{"formula": "tetragonal SrMoO4", "xc": "PBE", "volume [Å³ per atom]": 15, "lab value": "volume = 14.71 Å³/atom (diffraction)"}
{"formula": "BaRu2Ge2", "sg": "Fddd", "xc": "r2SCAN", "volume [Å³ per atom]": 22}
{"formula": "UPd5Al2", "sg": "I4/mmm", "xc": "r2SCAN", "volume [Å³ per atom]": 16}
{"formula": "Li3Al3Se4S2", "sg": "Pna21", "xc": "r²SCANh", "volume [Å³ per atom]": 22}
{"formula": "PdTcCl6", "sg": "P-31c", "xc": "r²SCAN+rVV10", "volume [Å³ per atom]": 24}
{"formula": "K2MgTiSe4", "sg": "Fddd", "xc": "PBE", "volume [Å³ per atom]": 32}
{"formula": "AgHF3", "sg": "Pnma", "xc": "r2SCAN", "volume [Å³ per atom]": 12}
{"formula": "SrCuSi2O6", "sg": "P-1", "xc": "r2SCAN", "volume [Å³ per atom]": 13}
{"formula": "RbAl(SO4)2", "sg": "P-3m1", "xc": "r2SCAN", "volume [Å³ per atom]": 14}
{"formula": "CsLaCdTe3", "sg": "Cmcm", "xc": "PBE", "volume [Å³ per atom]": 42, "lab value": "volume = 39.28 Å³/atom (293 K, diffraction)"}
{"formula": "Th2Ta6O19", "sg": "P63/m", "case": "ISPIN = 1", "xc": "r2SCAN", "volume [Å³ per atom]": 13}
{"formula": "CoPt2SnSe8", "sg": "C2/m", "case": "ISPIN = 1", "xc": "r²SCAN+rVV10", "volume [Å³ per atom]": 21}